First-principles data

crystal & space group & functional & remark & result & measured \\
\hline
Sb & Cmce & r²SCAN+rVV10 & - & atomic volume 32.0 Å³/atom & Sb (R-3m): volume = 30.21 Å³/atom (299 K, diffraction) \\
TiOF & Pmmn & r2SCAN & the magnetic order is undecided & magnetization M 0.00 μB per atom & - \\
c-titanium disulphide & - & r²SCAN+rVV10 & - & heat of formation -1.50 eV atom⁻¹ & TiS2 (P-3m1): formation enthalpy = -400.8 kJ/mol (298.15 K) \\
Sn$_2$C$_8$(P$_2$O$_7$) & P1 & r²SCAN+rVV10 & - & heat of formation -1.18 eV atom⁻¹ & - \\
WReOs$_2$B$_2$ & P3m1 & r2SCAN & - & heat of formation -0.18 eV atom⁻¹ & - \\
Cs$_2$PbTa$_2$O$_7$ & R$\bar{3}$m & r2SCAN & - & calculated density 5.20 g/cm3; energy relative to the most stable decomposition products 146 meV/atom; cohesive energy 5.78 eV atom⁻¹ & - \\
SiH2F2 & P-43m & rev-vdW-DF2 & - & magnetization M 0.00 μB per atom & - \\
Li$_2$CuHfO$_4$ & Imm2 & r2SCAN & - & calculated density 6.81 g/cm3; energy relative to the most stable decomposition products 57 meV/atom; cohesive energy 5.48 eV atom⁻¹ & - \\
ScRh$_6$Si$_3$P & P$\bar{6}$m2 & r2SCAN & - & bulk modulus B 227 GPa & - \\
SiAs$_2$S$_5$ & C2 & r²SCAN+rVV10 & - & atomic volume 28.6 Å³/atom & - \\
NaHg$_3$O$_3$Cl & R$\bar{3}$ & r²SCAN+rVV10 & - & atomic volume 18.7 Å³/atom & - \\
HfMn$_2$Au & Fm$\bar{3}$m & r2SCAN & - & site magnetic moment (max.) 3.59 μ_B; magnetisation μ$_{0M}$ 1.11 T; unsigned degree of spin polarisation at E$_F$ 42 %; energy gain of the FM state over the most stable alternative spin configuration 33 meV per magnetic atom & - \\
K5Na3S4 & P-42m & HSEsol & - & heat of formation -1.15 eV atom⁻¹ & - \\
NaNb$_3$O$_6$ & C2/m & r2SCAN & - & heat of formation -2.47 eV atom⁻¹ & - \\
RbBiFe$_2$O$_5$ & Pbcn & r²SCAN+rVV10 & - & heat of formation -1.68 eV atom⁻¹ & - \\
bismuth sesquioxide & Pnma & r²SCAN+D4 & - & calculated density 9.26 g/cm3 & Bi2O3 (α (bismite), P21/c): density = 9.371 g/cm³ (298 K, X-ray density) \\